When Au3 Ga5 La2 in P4mm is calculated with r2SCAN, the density is 9.78 g/cm³, the cohesive energy is 3.95 eV/atom and the states at Fermi level is 0.36 per eV per atom. When Ca1 Eu3 Se4 in Cmmm is calculated with the Hubbard-I limit (on PBEsol, with multiplets scaled to measurement), the f ion's valence in the Hubbard-I limit is 2. We ran r2SCAN on ilmenite-type CdGeO3 and found that its theoretical least direct gap is 2.49 eV. When KPb3 in Pm-3m is calculated with r2SCAN, the formation energy is -0.12 eV per atom. We ran r2SCAN on Fe1 Li4 N2 in Immm and found that its shear modulus is 29 GPa and its Young's modulus is 73 GPa. When I1 Lu1 O1 in Pmmn is calculated with r2SCAN+rVV10, the bulk modulus is 34 GPa. We ran r2SCAN on LuOs2Si2 in I4/mmm and found that its volume is 16.3 Å³ per atom. We ran PBE on Mn1 P1 Zr1 in P-62m and found that its volume is 14.5 Å³ per atom. We ran r2SCAN on Ir1 Si4 Zr4 in C2/m and found that its volume is 17.1 Å³ per atom. When As4 Fe3 Ni1 in Pmc21 (double counting: fixed, kelvin: 600) is calculated with PBEsol+DMFT at 600 K with a fixed double counting, paramagnetic, the paramagnet's gap by DMFT is 0.0 eV, the mass enhancement by DMFT is 1.8, the electronic heat capacity coefficient γ by DMFT, per formula unit is 29.8 mJ/(mol K²), the paramagnet's largest lasting local moment along one axis by DMFT is 0.7 μB and the largest instantaneous local moment along one axis by DMFT is 1.89 μB. We ran r2SCAN on Eu1 P2 Rh1 Ru1 in I-4m2 and found that its volume is 17.7 Å³ per atom. We ran DD-RSH-CAM with spin-orbit coupling on SrBe2(PO4)2 in P21/c and found that its theoretical excess of the least direct gap over the band gap by DD-RSH-CAM is 0.00 eV. We ran r2SCAN on La2 Ni2 O5 in Pbam and found that its theoretical band gap is 0.85 eV. We ran r2SCAN on Co1 Li1 Mn1 O4 in Imma and found that its density is 4.76 g/cm³, its energy above competing phases is -46 meV/atom and its cohesive energy is 4.91 eV/atom. We ran r2SCAN+rVV10 on Al2 As4 Cs2 Ti1 in P42/mcm and found that its volume is 28.7 Å³ per atom. We ran r2SCAN on Al1 Be1 Rh1 in P-62m and found that its volume is 12.3 Å³ per atom. We ran r2SCAN on Au1 P3 Si2 in Cc and found that its theoretical band gap is 0.28 eV. When Cs2SnCl6 in P-3m1 is calculated with PBE, the theoretical band gap is 2.59 eV. Experiment gives Cs2SnCl6 (Fm-3m) an optical gap of 4.66 eV (diffuse reflectance). When Cr1 Fe1 H2 O4 in Fdd2 is calculated with r2SCAN, the formation energy is -1.67 eV per atom. We ran r2SCAN on Al1 Hf1 Ni1 in P-62c and found that its net magnetic moment is 0.00 μB per atom. We ran r2SCAN+rVV10 on FeOCl in Imma and found that its theoretical band gap is 0.99 eV. In the lab, FeOCl (Pmmn) shows a band gap of 1.9 eV. When K1 Ni1 O2 in C2/m (double counting: following, kelvin: 600) is calculated with PBEsol+DMFT at 600 K, paramagnetic, the gap of the paramagnet by DMFT is 1.5 eV, the paramagnet's largest lasting local moment along one axis by DMFT is 1.1 μB and the largest instantaneous local moment along one axis by DMFT is 1.35 μB. When Li1 Ni5 Si2 in P4/mmm is calculated with LDA, the volume is 10.0 Å³ per atom. We ran r2SCAN on K2Se3 in P21212 and found that its volume is 30.7 Å³ per atom. Experimentally, K2Se3 (Cmc21) has a volume of 30.89 Å³/atom (diffraction). We ran r2SCAN linear response, Monte Carlo on Ca1 Cr1 O2 in P4/mmm and found that its Néel temperature by linear response is 762 K. We ran PBE on ScVNi2Sn2 in P-4m2 and found that its volume is 17.9 Å³ per atom. When AcCuO3 in Pm-3m is calculated with r2SCAN, the formation energy is -2.28 eV per atom. We ran r2SCAN on F8 Hg1 Pb1 in C2/m and found that its volume is 14.8 Å³ per atom. We ran r2SCAN on Al1 Os2 Sc3 in P4/mmm and found that its volume is 17.5 Å³ per atom. When Ba1 In1 Li1 P2 in P2/m is calculated with PBE, the density is 4.24 g/cm³ and the cohesive energy is 3.32 eV/atom. We ran DD-r2SCANH with spin-orbit coupling on As2 O6 Sr1 in P63/mcm and found that its excess of the least direct gap over the band gap by DD-r2SCANH is 0.27 eV. When I2 N1 Na1 Sr2 in R-3m is calculated with r2SCAN, the formation energy is -1.33 eV per atom.